Simulation summary

r2SCAN+rVV10 gives orthorhombic Ba5OP2S (Cmc2_1, #36) a cell volume per atom of 31.2 A^3/atom.

r²SCAN gives CaBiO3 (R3) a cell volume per atom of 14.9 A^3/atom.

r²SCAN predicts that bcc Fe has a cell volume per atom of 11.8 A^3/atom. Experimentally, it has a volume of 11.78 Å³/atom (298 K, diffraction).

r2SCAN+U predicts that tetragonal GeO6SnV (P4_2nm, #102) has a cell volume per atom of 10.4 A^3/atom.

r²SCAN gives tetragonal C2Mg (P4_2/mnm, #136) a cell volume per atom of 12.7 A^3/atom.

r2SCAN+rVV10 gives gamma-Cl2Pd (P2_1/c, #14) a cell volume per atom of 21.7 A^3/atom. Experimentally, Cl2Pd (Pnnm) has a volume of 23.33 Å³/atom (diffraction).

r²SCAN predicts that ABW-type AlO4RbSi has a cell volume per atom of 15.3 A^3/atom.

r²SCAN gives EuIrP (P213) a cell volume per atom of 20.4 A^3/atom.

r²SCAN gives half-Heusler AsLiMg a cell volume per atom of 19.5 A^3/atom.

r²SCAN gives InMo3Se3 (P63/m) a cell volume per atom of 22.8 A^3/atom.

r2SCAN+rVV10 predicts that rhombohedral KS2Y (R-3m, #166) has a cell volume per atom of 25.5 A^3/atom. In the lab, it shows a volume of 25.54 Å³/atom (293 K, diffraction).

r²SCAN gives hexagonal CuO2Rh (P6_3/mmc, #194) a cell volume per atom of 11.7 A^3/atom. As measured, CuO2Rh (R-3m) has a volume of 11.71 Å³/atom (diffraction).

r2SCAN+rVV10 gives ScCl3 (R-3) a cell volume per atom of 25.6 A^3/atom. Measurements on it find a volume of 26.11 Å³/atom (293 K, diffraction).

r2SCAN+U predicts that monoclinic CrFO4S (C2/c, #15) has a cell volume per atom of 11.4 A^3/atom.

r²SCAN gives monoclinic MgO9V3 (C2/c, #15) a cell volume per atom of 15.9 A^3/atom.

r²SCAN predicts that Ag3RhF6 (C2/m) has a cell volume per atom of 13.8 A^3/atom.

r2SCAN+rVV10 predicts that monoclinic La4N2STe2 (C2/m, #12) has a cell volume per atom of 26.4 A^3/atom.

r2SCAN+rVV10 predicts that monoclinic AgBaS3Tb (C2/m, #12) has a cell volume per atom of 24.5 A^3/atom.

r²SCAN gives orthorhombic CuNa2P (Cmcm, #63) a cell volume per atom of 19.4 A^3/atom. Measurements on CuNa2P (Cmcm) find a volume of 20.05 Å³/atom (diffraction).

r2SCAN+U predicts that Sr2MnZrO6 (Fm-3m) has a cell volume per atom of 12.4 A^3/atom.

r²SCAN gives trigonal LiSe2Zr (P-3m1, #164) a cell volume per atom of 20.2 A^3/atom.

r2SCAN+U gives monoclinic Cr2FeKO8 (C2/m, #12) a cell volume per atom of 15.1 A^3/atom.

r2SCAN+rVV10 gives Ag2CdSnTe2Se2 (Fmm2) a cell volume per atom of 30.3 A^3/atom.

r2SCAN+U gives ScCrF6 (Fm-3m) a cell volume per atom of 15.0 A^3/atom.